beta-Y2NCl3 (C2/m): theory against experiment

Volume
- calculated, PBEsol: 22.23 Å³/atom
- calculated, PET-OMAD-S (machine-learned potential): 22.13 Å³/atom
- calculated, r2SCAN+D3(BJ)-ATM: 22.34 Å³/atom
- calculated, HSE06: 24.32 Å³/atom
- calculated, r2SCAN: 23 Å³/atom
- calculated, MS1: 24.13 Å³/atom
- calculated, SevenNet-l3i5+D3(BJ) (machine-learned potential): 22.16 Å³/atom
- calculated, LDA: 20.74 Å³/atom
- experiment: 21.86 Å³/atom (diffraction)